First-principles data

## MoTeSe (Pnma)
r2SCAN+rVV10 results
E_form: -0.51 eV atom⁻¹

## K3Na4Mn12Ga4As12Te4 (P-3m1)
r²SCAN results
E_form: -0.57 eV atom⁻¹

## InAlTe2 (I-42d)
r2SCAN+rVV10 results
E_form: -0.36 eV atom⁻¹

## MgMo2O4 (Fd-3m)
r2SCANh results
E_form: -2.13 eV atom⁻¹

## W2SiS6 (Aem2)
optB86b-vdW results
E_form: -0.79 eV atom⁻¹

## Mg11Zn(NO3)2(OH)14F8 (P1)
r2SCAN+rVV10 results
E_form: -2.10 eV atom⁻¹

## Cu3CdSi4O12 (Im-3)
r2SCAN+U results
E_form: -2.07 eV atom⁻¹

## TiSnCl6 (R-3)
r2SCAN+rVV10 results
E_form: -1.60 eV atom⁻¹

## MgIn2Cl6 (R3)
r2SCAN+rVV10 results
E_form: -1.53 eV atom⁻¹

## In3O (P-3m1)
r²SCAN results
E_form: -0.74 eV atom⁻¹

## Mo2C (Pn-3m)
r²SCAN results
E_form: 1.03 eV atom⁻¹
experimental value: Mo2C (phase not stated): formation enthalpy -45.56 kJ/mol (298 K)

## Mg3TaN3F (Pm-3m)
GGA-PBEsol results
E_form: -1.50 eV atom⁻¹

## Te7S2 (P-3m1)
r2SCAN+rVV10 results
E_form: 0.09 eV atom⁻¹

## TiVO2 (R-3m)
r²SCAN results
E_form: -2.45 eV atom⁻¹

## Mg5HfTa2N8 (P-1)
HSEsol results
E_form: -1.36 eV atom⁻¹

## HfGeSi (Cmcm)
r²SCAN results
E_form: -0.51 eV atom⁻¹

## Cs2Ni2W3O12 (C2/c)
r2SCAN+U results
E_form: -1.97 eV atom⁻¹

## KGa5SnAsP5 (P3m1)
HSE06 results
E_form: -0.47 eV atom⁻¹

## Sr2EuMgSi2O8 (P2_1/c)
r²SCAN results
E_form: -3.24 eV atom⁻¹

## Sc5Se4 (R-3m)
GGA-PBEsol results
E_form: -1.47 eV atom⁻¹

## CrZr6I12 (R-3)
r²SCAN results
E_form: -1.00 eV atom⁻¹

## PtTiO4 (Cmmm)
r2SCAN+U results
E_form: -2.00 eV atom⁻¹

## La6IrO12 (R-3)
r²SCAN results
E_form: -3.13 eV atom⁻¹

## CuAu-type CuInS2
r²SCAN results
E_form: -0.64 eV atom⁻¹
experimental value: CuInS2 (I-42d): formation enthalpy -221.7 kJ/mol

## Rb6Ag3O2 (P321)
r2SCAN+rVV10 results
E_form: -0.50 eV atom⁻¹

## Ca4CrIrV2O12 (P-1)
r2SCAN+U results
E_form: -2.66 eV atom⁻¹

## GdNi14O16 (P4/mmm)
r2SCAN+U results
E_form: -1.35 eV atom⁻¹

## Re14RuOs (Amm2)
r²SCAN results
E_form: -0.04 eV atom⁻¹

## SrCaAg2As2 (P-3m1)
rev-vdW-DF2 results
E_form: -0.81 eV atom⁻¹

## WB (P63/mmc)
r²SCAN results
E_form: -0.08 eV atom⁻¹
experimental value: WB (α, tetragonal Bg α-MoB-type, I41/amd): formation enthalpy -63 kJ/mol (298 K)

## ScZr2N3 (P-3m1)
r²SCAN results
E_form: -2.04 eV atom⁻¹

## TiNb (Cmmm)
r²SCAN results
E_form: 0.05 eV atom⁻¹